First-principles data

GGA-PBEsol run on Nb₃SiC₃ in P6₃/mmc finished: bulk modulus B_0 = 268 GPa
r2SCAN+rVV10 run on Pb₂PoTe in I4₁/amd finished: bulk modulus B_0 = 43 GPa
r²SCAN run on barium aluminum oxide (Ba₈Al₁₆O₃₁) in C2 finished: bulk modulus B_0 = 89 GPa
r²SCAN run on intermetallic CoNi₂Pt in P4/mmm finished: bulk modulus B_0 = 215 GPa
r2SCAN+rVV10 run on lutetium magnesium sulfide (LuMg₂S₃) in P-3m1 finished: bulk modulus B_0 = 90 GPa
r²SCAN run on CdAl2S4 in Pc finished: bulk modulus B_0 = 39 GPa [experiment: CdAl2S4 (I-4): bulk modulus 44.6 GPa (powder, high-pressure X-ray diffraction)]
r²SCAN run on potassium tantalum niobium oxide (K₂TaNbO₆) in R3m finished: bulk modulus B_0 = 146 GPa
r²SCAN run on praseodymium osmium germanide (Pr₃Os₄Ge₁₃) in Pm-3n finished: bulk modulus B_0 = 123 GPa
r²SCAN run on iron aluminum nitride (FeAl₂N₃) in I-4m2 finished: bulk modulus B_0 = 198 GPa
r²SCAN run on beryllium chromium nitride (Be₃CrN₄) in P-43m finished: bulk modulus B_0 = 209 GPa
r2SCAN+U run on Ag4MoO5 in I-4 finished: bulk modulus B_0 = 37 GPa
r²SCAN run on TiSiS in P4/nmm finished: bulk modulus B_0 = 137 GPa
r²SCAN run on Be₇Al₂SiB₂O₁₅ in R3m finished: bulk modulus B_0 = 196 GPa
r2SCAN+D4 run on bismuth cadmium selenide (Bi₂CdSe₄) in R-3m finished: bulk modulus B_0 = 35 GPa
r2SCAN+rVV10 run on potassium thallium bismuth telluride (KTlBi₂Te₄) in R-3m finished: bulk modulus B_0 = 32 GPa
r2SCAN+rVV10 run on Pb₄MgSeS₄ in I4/m finished: bulk modulus B_0 = 54 GPa
r²SCAN run on C5A3 (Ca₅Al₆O₁₄) finished: bulk modulus B_0 = 112 GPa
r²SCAN run on zirconium silicide (ZrSi) in I4₁/amd finished: bulk modulus B_0 = 149 GPa
GGA-PBEsol run on L21 MgNi₂Sb finished: bulk modulus B_0 = 127 GPa
r2SCAN+rVV10 run on SrPbSeS in P4/mmm finished: bulk modulus B_0 = 54 GPa
GGA-PBEsol run on Sc₁₇CO₆N₁₀ in C2/m finished: bulk modulus B_0 = 203 GPa
r2SCAN+rVV10 run on NaW3Te3 in P63/m finished: bulk modulus B_0 = 43 GPa
r²SCAN run on intermetallic TiW₄ in R-3m finished: bulk modulus B_0 = 271 GPa
r2SCAN+rVV10 run on Rb8In27Sb19 in C2 finished: bulk modulus B_0 = 35 GPa
r²SCAN run on scandium titanium nitride (Sc₂TiN₃) in P-3m1 finished: bulk modulus B_0 = 240 GPa
r²SCAN run on niobium germanide (Nb₁₉Ge₅) in Pmmm finished: bulk modulus B_0 = 180 GPa
r²SCAN run on CaBi₃Ge₃Sb₅O₂₄ in P3 finished: bulk modulus B_0 = 134 GPa
r²SCAN run on Li₂SiSb in P4/mmm finished: bulk modulus B_0 = 48 GPa
r²SCAN run on thallium plutonium oxide (TlPuO₄) in P2₁/c finished: bulk modulus B_0 = 43 GPa
r2SCAN+rVV10 run on Ge₃Te₂Se in P-3m1 finished: bulk modulus B_0 = 59 GPa
r2SCAN+rVV10 run on vanadium carbide (VC) in P6₃/mmc finished: bulk modulus B_0 = 325 GPa
GGA-PBEsol run on Hf3Si2N3 in I4/mmm finished: bulk modulus B_0 = 215 GPa